Calculated properties

| Compound | Space group | System | measured | Theory | Remark | Result |
|---|---|---|---|---|---|---|
| Al3PSb2 | I-4m2 | - | - | r2SCAN | without LO-TO splitting | highest-frequency Γ mode without LO–TO splitting 389 cm⁻¹ |
| VFe2Rh | I4/mmm | - | - | LDA | - | total magnetic moment per atom 0.3 Bohr magnetons per atom |
| AlZr2 | I4/mcm | - | a = 6.854, c = 5.501 Å (powder, X-ray diffraction); AlZr2 (phase not stated): density = 5.654 g/cm³ (X-ray density) | r2SCAN | - | lattice parameter a 6.831 Å; lattice constant c 5.408 Å; volumetric mass density 5.513 g/cc; average nearest-neighbor distance 2.852 Å; distance from aluminum to the closest atom in its first coordination shell 2.704 Å; longest Al bond length in the first coordination shell 2.927 Å |
| InAgZr2 | P4/mmm | - | - | OFR2 | - | heat of formation -0.2 eV/atom |
| WAlLuO6 | P312 | keeping the LaAlWO6 lattice | - | LDA | - | theoretical VBM–CBM gap 2.9 eV |
| Ti4C2GeSn | P-6m2 | - | - | WC | doubtful: it includes the strain energy of another functional's geometry | heat of formation -0.9 eV/atom |
| Al5As4Sb | I-4 | - | - | PET-OMat-S (machine-learned potential) | - | modulus of rigidity (Hill average) 37.27 GPa; polycrystalline Young's modulus (Hill) 93.40 GPa; c11 105.0 GPa; c12 37.83 GPa; c13 46.00 GPa; c33 97.26 GPa |
| AlIn3PNSb2 | Pm | - | - | PBEsol | doubtful: the cell and its end members may not have kept one structure | E_mix (ref. In3AlP2Sb2 and In3AlN2Sb2, both Pm) 78.70 meV per atom |
| Al4GaAs5 | R3m | - | - | GAM | - | direction-averaged hole mass mh (harmonic mean) 0.192 mₑ |
| ZnNaRb2F6 | Fm-3m | - | - | r2SCAN+SOC | - | average volume per atom 15 Å^3/atom |
| AuK5O2Se | P4/mmm | - | - | MACE-MPA-0+D3(BJ) (machine-learned potential) | - | lowest q = 0 optical phonon frequency ν_opt (minus sign if imaginary) 64.01 cm⁻¹ |
| LaCu2BiO2S2 | P4mm | on the lattice of LaCu2BiO2Se2 | - | HSE06 | - | theoretical minimum direct energy gap 1.081 eV |